DFT results

| Formula | Symmetry | System | Functional | Remark | Result | measured |
|---|---|---|---|---|---|---|
| SnSeTe | No. 11 | - | MS0 | - | computed band gap 0.00 eV | - |
| C8H12 | No. 15 | pressurized to 2 GPa | PET-MAD-S 1.6+D3(BJ) (machine-learned potential) | without LO-TO splitting | top optical phonon 3231 cm⁻¹ | - |
| Cr2GaN | R3m | spins ferromagnetic | SOGGA | - | volume 10.6 Å³ per atom | - |
| Ba2CoLiN | No. 123 | - | PET-OMat-S (machine-learned potential) | - | elastic constant C44 16.06 GPa; Poisson's ratio (Hill average) 0.332; longitudinal speed of sound in a polycrystal 3.881 km/s; transverse speed of sound in a polycrystal 1.945 km/s; elastic Debye temperature 222.9 K | - |
| Sn2ZrS4Te2 | No. 164 | pressurized to 4 GPa | LDA | - | volume 21.9 Å³ per atom | - |
| LaF3 | P63/mmc | +1% uniaxial strain along [0001] | PBEsol | - | volume 13.5 Å³ per atom | unstrained LaF3 (P63/mmc): volume = 13.70 Å³/atom (diffraction) |
| MgY2SiO6 | No. 148 | - | MACE-MPA-0 (machine-learned potential) | - | energy of formation -3.26 eV per atom | - |
| Nb6InGa | No. 200 | uniaxial [111] strain of -1.2% | r²SCAN | - | lattice constant a 5.229 Å; density 8.618 g/cm³; mean distance to the nearest neighbour 2.634 Å; mean transverse strain 0.500 % | - |
| TaNbMn | No. 74 | ferromagnetic (001) planes stacked antiferromagnetically | PBEsol | - | net moment 0.00 μB per atom | - |
| Ge5S2Se2Te | No. 12 | - | PET-OMat-S (machine-learned potential) | - | lowest optical phonon at the zone centre (negative if imaginary) -137.2 cm⁻¹ | - |
| half-Heusler ZrIrAs | - | - | PET-OMat-S (machine-learned potential) | - | volume 19.5 Å³ per atom | - |
| Al3GaBP5 | Cm | +2% uniaxial strain along [001] | HSE06 | - | computed smallest direct gap 1.872 eV; energy relative to the unstrained cell 2.852 meV/atom; uniaxial stress, positive in tension 2.537 GPa | - |
| C13H10N4S5 | No. 5 | - | rVV10 | - | volume 12.3 Å³ per atom | - |
| fcc Zr | - | - | AM05 | - | density of states within about 0.4 eV of the Fermi level 1.420 states/eV per atom | - |
| ZrSSe | No. 186 | keeping the SnSSe lattice | TASK | - | mean electron mass 0.76 electron masses | - |
| Sc5Cu4Al | No. 123 | - | SG4 | - | volume 17.2 Å³ per atom | - |
| InGaAs2 | No. 227 | - | PBEsol | - | computed band gap 0.00 eV | Ga0.5In0.5As (alloy, F-43m): band gap = 0.81 eV |
| YNi4Cd | F-43m | -1% biaxial strain in the (001) plane | SCAN+rVV10 | - | computed band gap 0.00 eV | - |
| ZrV2C | Cmcm | - | PET-OMat-S (machine-learned potential) | - | shear modulus (Hill average) 107.4 GPa; Young's modulus (Hill average) 271.5 GPa; Poisson's ratio (Hill average) 0.264; longitudinal speed of sound in a polycrystal 7.134 km/s; transverse speed of sound in a polycrystal 4.040 km/s; elastic Debye temperature 569.7 K | - |
| MnRhAsO | No. 59 | spiral magnetic structure, 90° turn angle | LDA | - | net moment 0.00 μB per atom | - |
| ScAl2Ga2N5 | No. 44 | Imm2-ordered, unlike-pair fraction 40% | MACE-MPA-0 (machine-learned potential) | - | volume 11.8 Å³ per atom | - |
| Mo2AuSe4 | No. 227 | - | LDA | not the ground state | density of states within about 0.4 eV of the Fermi level 1.063 states/eV per atom; spin polarisation near the Fermi level 11.14 %; largest spin moment on one atom 0.407 μB | - |
| Y3Lu3Ta2O14 | No. 5 | [010], [001] shear strain component = +3.6% | r²SCAN+rVV10 | - | computed band gap 3.85 eV | - |
| Ba3Sr2CaPd3Ag3 | No. 5 | (100) biaxial strain, ε = -2% | PBEsol | - | density of states within about 0.4 eV of the Fermi level 0.513 states/eV per atom; energy relative to the unstrained cell 5.087 meV/atom; mean in-plane stress, positive in tension -1.458 GPa | - |
| WCr2PtP | No. 123 | - | PBEsol | - | density of states within about 0.4 eV of the Fermi level 1.190 states/eV per atom; shear modulus (Hill average) 57.91 GPa; Young's modulus (Hill average) 154.4 GPa; highest zone-centre vibration of the computed cell 658.8 cm⁻¹; largest spin moment on one atom 1.559 μB; Poisson's ratio (Hill average) 0.334 | - |
| CaAg2S2 | P-3m1 | - | HSE06 | - | computed smallest direct gap 1.868 eV; hole mass (harmonic mean over directions) 0.469 m_e; median energy of the optical transitions 6.632 eV | - |
| C10H8N2S2 | P21/c | - | HSE06+D3 | - | shortest distance from S to its first shell of neighbours 1.720 Å; longest distance from S to its first shell of neighbours 1.739 Å | - |
| Ti3Pt2NiGe3 | No. 156 | - | PBEsol | - | hole mass (harmonic mean over directions) 1.013 m_e; shear modulus (Hill average) 69.46 GPa; Young's modulus (Hill average) 182.5 GPa; elastic constant C11 262.2 GPa; elastic constant C12 118.3 GPa | - |
| V2Re7 | P-3m1 | -1.6% biaxial strain in the (0001) plane | PBEsol | - | computed band gap 0.00 eV | - |
| Ca2MgCu2 | No. 71 | - | HSE06 | - | volume 23.9 Å³ per atom | - |
| MgBe7S5Se3 | P3m1 | - | HSE06+BSE | - | reflectance at 589 nm 17.43 %; refractive index at 589 nm 2.433 | - |
| HfTi7O16 | No. 1 | uniaxial [001] strain of -2% | GW (G₀W₀@r²SCAN) | - | computed band gap 3.84 eV | - |